GeSi11C12 [Pmc21], against: water | G0W0@r²SCAN | one-shot GW band gap 3.37 eV
KI [No. 221] | G0W0@r²SCAN | one-shot GW band gap 5.74 eV; vs expt.: KI (Fm-3m): optical gap 5.8 eV (lowest absorption peak)
RaTe [No. 221] | G0W0@r²SCAN | one-shot GW band gap 2.34 eV
Cs2BeI4 [No. 62] | G0W0@r²SCAN | one-shot GW band gap 6.32 eV
Sr4YBi2AlO12 [P21/c] | G0W0@r²SCAN | one-shot GW band gap 3.64 eV
KNaAl2Te2S2 [No. 2] | G0W0@r²SCAN | one-shot GW band gap 4.13 eV
CdCl2 [No. 136] | G0W0@r²SCAN | one-shot GW band gap 4.89 eV; vs expt.: CdCl2 (phase not stated): band gap 6.7 eV (35 K, approximate, onset of interband transition above exciton peak, reflectance)
Cs3Ga2AsSe3 [No. 62] | G0W0@r²SCAN | one-shot GW band gap 2.85 eV
(H3O)Ti2O3(HF)F3·2H2O [P21] | G0W0@r²SCAN | one-shot GW band gap 4.17 eV
TlIn3(BO3)4 [No. 167] | G0W0@r²SCAN | one-shot GW band gap 4.55 eV
PbHfTi2O8 [No. 15] | G0W0@r²SCAN | one-shot GW band gap 3.69 eV
RbK2NaMg6Sn2O12 [No. 63] | G0W0@r²SCAN | one-shot GW band gap 6.23 eV
Li3Ba3CaLuHfO9 [No. 20] | G0W0@r²SCAN | one-shot GW band gap 5.26 eV
orthorhombic MgSiN2 [No. 33] | G0W0@r²SCAN | one-shot GW band gap 6.33 eV; vs expt.: band gap 5.6 eV (X-ray emission and absorption)
Sm3AlO6 [No. 36] | G0W0@r²SCAN (remark: 4f levels left out) | one-shot GW band gap 6.52 eV
Ba2MgSe3 [No. 62] | G0W0@r²SCAN | one-shot GW band gap 3.63 eV